DFT results

## MnNiInSn (F4̄3m)
DFT-PBE results
mean atomic volume: 18.3 A^3/atom

## NbP (I4₁md)
DFT-PBE results
mean atomic volume: 16.0 A^3/atom

## ordered Nb₀.₅Ta₀.₅TiSi₂ (Pmm2)
DFT-PBEsol results
mean atomic volume: 14.8 A^3/atom

## ordered InP₀.₅As₀.₅ (P4̄m2), +0.8% (110) biaxial strain
PET-MAD-S 1.6+D3(BJ) (machine-learned potential) results
mean atomic volume: 26.8 A^3/atom

## rock-salt HfN (Fm3̄m)
DFT-PBE results
mean atomic volume: 11.6 A^3/atom
measured: volume = 11.53 Å³/atom (diffraction)

## ZrN (P63/mmc), -0.5% biaxial strain in the (0001) plane
DFT-PBE results
mean atomic volume: 12.0 A^3/atom
measured: unstrained ZrN (Fm-3m): volume = 11.99 Å³/atom (diffraction)

## GaBAs₂ (R3m), -1% (101̄0) biaxial strain
CHGNet 0.3.0 (machine-learned potential) results
mean atomic volume: 18.0 A^3/atom

## ordered AlP₀.₅As₀.₅ (Pmm2)
PET-OMAD-S (machine-learned potential) results
mean atomic volume: 21.6 A^3/atom

## Ca₂SrP₂O₈ (R3̄m), uniaxial strain ∥ [0001]: +2.4%
PET-OMAD-S (machine-learned potential) results
mean atomic volume: 11.8 A^3/atom

## InAl2GaS6 (Cm)
SevenNet-0 (machine-learned potential) results
remark: doubtful: it relaxed to a cell whose proportions differ from the given one's by over 8%
mean atomic volume: 23.6 A^3/atom

## ordered Hf₀.₅Zr₀.₅C (P4/mmm), uniaxial strain ∥ [100]: -4.5%
PET-OMAD-S (machine-learned potential) results
mean atomic volume: 12.2 A^3/atom

## CaZnBiF (P4/nmm)
DFT-PBEsol results
mean atomic volume: 20.4 A^3/atom